Simulation summary

| Compound | Space group | System | Functional | Remark | Result | measured |
|---|---|---|---|---|---|---|
| hexagonal-diamond germanium | - | -1.5% uniaxial strain along [11-20] | r2SCAN | - | volume per atom 22.7 Å³ per atom | unstrained Ge (Fd-3m): volume = 22.63 Å³/atom (298 K, diffraction) |
| ordered Sc₀.₅In₀.₅N | P3m1 | +0.75% biaxial strain in the (0001) plane | r2SCAN | - | computed minimum direct band gap 1.778 eV | - |
| HfTa2NbO8 | Imm2 | +1.6% biaxial strain in the (100) plane | r2SCAN | - | volume per atom 12.3 Å³ per atom | - |
| FeRuTe₄ | P2/m | -1% uniaxial strain along [010] | LDA | without LO-TO splitting | ω_max(Γ) 279 1/cm | - |
| sodium metathioborate | Pmc2₁ | - | MACE-MPA-0 (machine-learned potential) | - | formation energy per atom -0.67 eV/atom | - |
| CCo₃Fe₃Ga₂ | P4mm | at 3 GPa | PBE | - | change in cell volume -1.600 % | - |
| C₂TaV | P4/mmm | - | PBE | - | ΘD (elastic) 689.4 K | - |
| F₈FeMg₃ | Cmmm | - | PBEsol | - | unit cell dimension a 6.581 Å; unit-cell edge length b 6.598 Å; unit-cell edge length c 6.240 Å; theoretical density 3.441 g cm⁻³; average nearest-neighbor distance 1.993 Å; smallest first-neighbour distance of fluorine 1.979 Å | - |
| orthorhombic barium orthosilicate | - | at 2 GPa | HSE06@PBE | - | computed band gap 6.65 eV | - |
| LuO₈Ta₂Y | C2 | - | SevenNet-l3i5+D3(BJ) (machine-learned potential) | - | compression modulus 159 GPa | - |
| strontium cerate | P3m1 | -3% biaxial strain in the (0001) plane | PBEsol | doubtful | hole effective mass (harmonic mean over directions) 3.676 mₑ | - |
| WMoS6 | P4/mmm | - | PET-OMAD-S (machine-learned potential) | without LO-TO splitting | ω_max(Γ) 437 1/cm | - |
| Pb2TiHfO6 | Amm2 | at 6 GPa | PBEsol | - | me* 0.43 mₑ | - |
| zinc blende scandium mononitride | - | - | SevenNet-l3i5 (machine-learned potential) | - | shear modulus (VRH average) 46.01 GPa; E_VRH 125.0 GPa; energy difference ΔE vs. the rock salt (B1) structure 304.0 meV/atom; Hill-averaged Poisson ratio 0.358; longitudinal wave velocity of the polycrystalline aggregate 7.895 km s⁻¹; vt (polycrystal) 3.712 km s⁻¹ | - |
| F₆K₂MgNi | Fm3̄m | at 5 GPa | B3LYP | - | net spin moment 0.20 μB/atom | - |
| F₂STa | P4/mmm | - | LDA | - | volume per atom 18.6 Å³ per atom | - |